With PET-OMAD-S (machine-learned potential), we obtain for Ga2AlBi3 (P-3m1) a V/N of 25.3 Å^3/atom. With PET-OMAD-S (machine-learned potential), we obtain for Ca2GaGe (Amm2) (remark: without LO-TO splitting) an ω_max(Γ) of 214 cm-1. With DFT-LDA, we obtain for ScGe2SbTe5 (P3m1) (+2% (0001) biaxial strain, out-of-plane dimension fixed) a calculated minimum direct band gap of 0.381 eV. With DFT-LDA, we obtain for NbPt2S2Te4 (P3m1) (+2% (0001) biaxial strain, out-of-plane dimension fixed) an average DOS within approximately ±0.2 eV of the Fermi level of 0.610 states/eV per atom. With GGA-PBE, we obtain for frohbergite (FeTe2) ([010] axis strained by +2%, remaining dimensions unchanged) a strain-induced change in total energy of 5.616 meV atom⁻¹ and an axial stress under uniaxial loading (tensile positive) of 4.097 GPa. With PBE+D3(BJ), we obtain for WMoS3Se (Cm) ((100) plane strained biaxially by -0.75%) a directionally averaged hole effective mass (harmonic mean) of 0.789 m₀, a strain-induced change in total energy of 1.837 meV atom⁻¹ and an avg. in-plane stress (+ = tension) of -2.088 GPa. With GGA-PBEsol, we obtain for HgZnTe2 (P3m1) (same cell size and shape as CdZnTe2) (remark: without LO-TO splitting) an ω_max(Γ) of 174 cm-1. With PBE+D3(BJ), we obtain for MgCl2 (Ibam) a V/N of 25.5 Å^3/atom. Experiment gives MgCl2 (P-3m1) a volume of 22.68 Å³/atom (diffraction).